Crystal, Symmetry, Case, Theory, Theoretical minimum direct energy gap [eV], observed
BN, F-43m, "(110) surface, 9.0 Å film", HSE06@PBE, 4.264, "BN (hexagonal (layered), P63/mmc): smallest direct gap = 6.42 eV (film, 300 K, photocurrent excitation spectroscopy)"
rhombohedral GeTiO3, R-3, "2D slab, 2 monolayers", HSE06 hybrid DFT, 2.706, -